Simulation summary

| Compound | Space group | System | Theory | Remark | Result | measured |
|---|---|---|---|---|---|---|
| CsNaHI | P4mm | - | HSE06@PBE | - | calculated E_gap 4.01 eV | - |
| B2 cobalt aluminide | - | - | DFT-PBE | - | formation energy per atom -0.61 eV per atom | formation enthalpy -108.4 kJ/mol (B2) |
| VAuC2O6 | #148 | - | DFT-PBE | doubtful: it includes the strain energy of another functional's geometry | formation energy per atom -1.18 eV per atom | - |
| Co2OF3 | Imma | - | DFT-r2SCAN | - | largest local spin magnetic moment μ_spin 2.980 Bohr magnetons | - |
| Nb2RuN3 | #164 | - | DFT-PBE | - | average DOS within approximately ±0.2 eV of the Fermi level 0.365 states/eV per atom | - |
| zinc-blende aluminum phosphide | - | biaxially strained by +2.4% in the (110) plane | TPSS | - | energy relative to the unstrained structure 12.97 meV/atom; average in-plane stress (tensile positive) 4.117 GPa | - |
| ilmenite sodium bismuthate | #148 | applied [11-20]–[1-100] shear of +3.6% | HSE06@PBE | - | calculated Eg (direct) 2.653 eV | - |
| FeAgK2F6 | #225 | -2% axial strain in the [111] direction | PBE+U | not the ground state | total magnetic moment per atom 0.50 μB per atom | - |
| CSi7 | #146 | -0.5% axial strain in the [11-20] direction | DFT-PBEsol | - | V/N 15.5 A^3/atom | - |
| ideal beta-cristobalite silica | - | - | HSE06@PBE | - | calculated Eg (direct) 7.218 eV | SiO2 (P42/mnm): optical gap 8.75 eV (single crystal, 290 K, optical absorption threshold) |
| cadmium selenide (CdSe) | - | isolated sheet | DFT-HSE06 | - | calculated E_gap 1.21 eV | - |
| Ag2In | P63/mmc | at 10 GPa | DFT-PBE | - | average DOS within approximately ±0.2 eV of the Fermi level 0.203 states/eV per atom | - |
| GaAlAu2Se2Te2 | - | isolated sheet | PBE+D3(BJ) | doubtful | E_vac − E_VBM 5.53 eV | - |
| Zr6BSnSi | #190 | - | DFT (LDA) | doubtful: it includes the strain energy of another functional's geometry | formation energy per atom -0.57 eV per atom | - |
| Al5Cu2Rh5Ti2 | #99 | - | SevenNet-l3i5 (machine-learned potential) | without LO-TO splitting | highest optical phonon frequency at Γ 366 cm⁻¹ | - |
| AsCl3 | P212121 | -2% uniaxial strain along [001] | HSE06@PBE | - | calculated Eg (direct) 5.281 eV | - |
| Ruddlesden–Popper Ti2Sr3O7 | #139 | biaxially strained by +2% in the (001) plane | DFT-PBE | - | lattice parameter a 4.013 Å; length of lattice vector c 20.20 Å; crystallographic density Dx 4.803 g/cm^3; mean nearest-neighbour distance 2.127 Å; shortest bond length from O to its first coordination sphere 1.939 Å; maximum first-shell O–neighbour separation r_max 2.007 Å | unstrained Ti2Sr3O7 (Ruddlesden-Popper n=2, I4/mmm): a = 3.899, c = 20.308 Å |
| CdHgMg2Se4 | Pmm2 | +3% shear strain between [010] and [100] | DFT-PBE | without LO-TO splitting | highest optical phonon frequency at Γ 269 cm⁻¹ | - |
| AlSrGeH | #156 | - | GW (G₀W₀@PBE) | - | calculated E_gap 1.21 eV | - |
| MoSeS | C2/m | +2% biaxial strain in the (100) plane | PBE+D3(BJ) | - | energy relative to the unstrained structure 10.66 meV/atom; average in-plane stress (tensile positive) 4.625 GPa | - |
| CdHgZn2S4 | P3m1 | -1% biaxial strain in the (10-10) plane | DFT-PBEsol | - | V/N 21.8 A^3/atom | - |
| Cu3Ni4Co3 | #156 | +2% biaxial strain in (0001), no Poisson relaxation | DFT-r2SCAN | - | mean nearest-neighbour distance 2.483 Å; shortest bond length from Ni to its first coordination sphere 2.463 Å; maximum first-shell Ni–neighbour separation r_max 2.550 Å | - |
| In4Se3S | #156 | - | r²SCAN+D4 | - | average electron effective mass 0.14 m_0 | - |
| SnGe3S4 | #6 | constrained to the SnGe3Se4 lattice | DFT-r2SCAN | - | average electron effective mass 0.35 m_0 | - |
| SnInCu | #38 | - | DFT-r2SCAN | - | formation energy per atom 0.11 eV per atom | - |
| MoV2N3 | #71 | - | PET-OMat-S (machine-learned potential) | without LO-TO splitting | highest optical phonon frequency at Γ 560 cm⁻¹ | - |
| titanium dioxide (TiO2) | #227 | under an applied pressure of 1.5 GPa | revPBE | - | average electron effective mass 0.92 m_0 | TiO2 (anatase, I41/amd) at ambient pressure: electron mass 1 m_e (approximate) |
| TaNbO5 | P21/m | +1.2% uniaxial strain along [010] | DFT-PBE | - | energy relative to the unstrained structure 3.465 meV/atom; uniaxial stress (tension positive) 7.130 GPa | - |
| MoW2NbSi8 | #65 | biaxially strained by +1.5% in the (100) plane | DFT-PBE | doubtful: the average over energy may be far from the value at the Fermi level itself, and can even change the other way | average DOS within approximately ±0.4 eV of the Fermi level 0.240 states/eV per atom | - |
| AlGaIn2Sb4 | #6 | - | PET-OMat-S (machine-learned potential) | - | V/N 33.2 A^3/atom | - |
| CuIn2GeO6 | P-6m2 | +3% biaxial strain in the (11-20) plane | DFT (LDA) | - | largest local spin magnetic moment μ_spin 0.570 Bohr magnetons; energy relative to the unstrained structure 10.61 meV/atom; average in-plane stress (tensile positive) 5.236 GPa | - |
| potassium lutetium sulfide (KLuS2) | #166 | - | DFT-PBEsol | - | calculated E_gap 2.04 eV | optical gap 4.03 eV (at room temperature, by photoluminescence excitation, on Eu-doped single-crystalline platelets) |